Computed values

At the GGA-PBE level, AlGaIn₂N₄ (space group P3m1) shows a theoretical bandgap energy of 0.51 eV.
At the SevenNet-l3i5 (machine-learned potential) level, CuLa₂O₄ (space group Cmce) shows a volume per atom of 14.0 Å^3/atom. Experiment gives it a volume of 13.63 Å³/atom (diffraction).
According to PET-OMAD-S (machine-learned potential), BaH₆Hf (space group R-3m) (pressurized to 3 GPa) has a volume per atom of 8.5 Å^3/atom.
According to GGA-PBEsol, H₈InN₄Rb (space group P4/n) (+0.75% (001) biaxial strain) has a lattice parameter along the a axis of 7.648 Å, a c of 5.391 Å, a density of 2.785 g/cm3, an average nearest-neighbor distance of 1.245 Å, a smallest first-neighbour distance of hydrogen of 1.028 Å and a longest H–neighbour distance in the first coordination sphere of 1.031 Å.
According to GGA-PBEsol, Co₃TaZr₂ (space group Cm) has an E_form of -0.16 eV atom⁻¹.
According to vdW-DF2, InGaAl2N4 (space group Cm) has a theoretical min. direct gap of 1.407 eV.
According to MACE-MPA-0 (machine-learned potential), AlCr₂CuS₆ (space group R3) has an elastic stiffness coefficient c44 of 5.79 GPa.
At the r²SCAN level, a sheet of SnBiSbTe4 shows a theoretical min. direct gap of 0.929 eV.
According to PET-MAD-S 1.6 (machine-learned potential), α-W has a longitudinal sound speed in the polycrystalline material of 4.578 km s⁻¹, a polycrystalline transverse sound velocity of 2.562 km s⁻¹ and a Debye temperature from elastic constants of 337.4 K. In experiments on it, the longitudinal speed of sound is 5.18 km/s (ultrasonic), the transverse speed of sound is 2870 m/s, or 2.87 km/s (bcc) and the Debye temperature is 383 K (A2).
At the PET-OMat-S (machine-learned potential) level, Fe3Ag3Ga2 (space group Pmmm) shows a volume per atom of 15.0 Å^3/atom.
At the HSE06@PBE level, a nanosheet of SnTe₂Zn (in-plane strain: +1.5%, biaxial) (remark: doubtful) shows a conduction band minimum below the vacuum level of 4.32 eV.
According to SevenNet-l3i5 (machine-learned potential), Co₄KNaSe₄ (space group C2/m) (+0.75% (001) biaxial strain) has an E(ε) − E(0) of 0.451 meV per atom and a mean biaxial stress (tension positive) of 0.494 GPa.
According to PW91, AgLiNbO₆Ta (space group R3) (remark: doubtful) has a m_h* (harmonic average over directions) of 1.917 m₀.
According to revPBE, NiSi2 (space group Fm-3m) (-1% uniaxial strain along [001]) has a volume per atom of 13.7 Å^3/atom. As measured, unstrained NiSi2 (Fm-3m) has a volume of 13.17 Å³/atom (diffraction).
At the r²SCAN level, Fe₅MnSe₆ (space group P-3m1) (+2.4% (0001) biaxial strain) shows a DOS within ~0.4 eV of E_F of 0.775 states/eV per atom, a degree of spin polarisation around E_F of -29.98 % and a maximum local spin moment of 3.705 μB.
At the r²SCAN level, BrClCs₂ (space group P4/mmm) (+1.5% (001) biaxial strain) shows a volume per atom of 38.9 Å^3/atom.
At the optB88-vdW level, 1T-HfSe2 (space group P-3m1) (+1.5% shear strain between [11-20] and [0001]) shows a theoretical bandgap energy of 0.57 eV. Experiment gives unstrained HfSe2 (P-3m1) a band gap of 1.1 eV.
According to r²SCAN, Ba2FeTl2O6 (space group I4/mmm) has a maximum local spin moment of 3.560 μB.
At the GGA-PBEsol level, BaNb₂O₆Pb (space group P4/mmm) shows a volume per atom of 13.3 Å^3/atom.
At the GGA-PBE level, InN₄Sc₃ (space group P4/mmm) shows a volume per atom of 11.9 Å^3/atom.
At the DFT-LDA level, CoPtNi2Si4 (space group Pm) (+2% biaxial strain in the (001) plane) shows a theoretical bandgap energy of 0.00 eV.
At the GGA-PBEsol level, O₈Si₃Sn (space group R3m) shows a min. optical phonon freq. at Γ (imag. as negative) of -195.1 cm⁻¹.
According to PET-MAD-S 1.6 (machine-learned potential), HgMg₂STe₂ (space group P3m1) has an E_form of -0.87 eV atom⁻¹.
At the r²SCAN level, Au₅Ba (space group P6/mmm) (remark: doubtful: the k-mesh, or the interpolation on it, may be too coarse) shows a DOS within ~0.2 eV of E_F of 0.463 states/eV per atom.
At the GW (G₀W₀@PBEsol) level, Au₂S₄W (space group P-42m) (under uniaxial strain of -1.5% in the [110] direction) shows a theoretical bandgap energy of 1.27 eV.
According to GGA-PBE, SnSi3Ge4 (space group Pmm2) has a volume per atom of 23.8 Å^3/atom.
At the GGA-PBEsol level, 6H-CSi (under uniaxial strain of +1.5% in the [0001] direction) (remark: doubtful: the k-points may have missed a band edge, or a crossing of bands) shows a m_e* of 0.50 m₀. Measurements on unstrained CSi (6H, P63mc) find an electron mass of 0.61 m_e.
At the GGA-PBE level, HfMoSi (space group Pnma) (remark: doubtful: it includes the strain energy of another functional's geometry) shows an E_form of -0.70 eV atom⁻¹.
According to GGA-PBEsol, Zr3SiO8 (space group P-43m) (remark: doubtful) has a m_h* (harmonic average over directions) of 2.805 m₀.
According to RPBE, TaSbV2O10 (space group P4) (+0.8% biaxial strain in the (001) plane) (remark: doubtful) has a m_h* (harmonic average over directions) of 2.040 m₀.
According to r²SCAN, CoNi₂Pd (space group F-43m) has a net magnetic moment μ of 0.92 μB/atom.
According to HSE06@PBE, CsBa2AsCl2 (space group P-6m2) (+0.75% uniaxial strain along [11-20]) has a theoretical bandgap energy of 1.65 eV.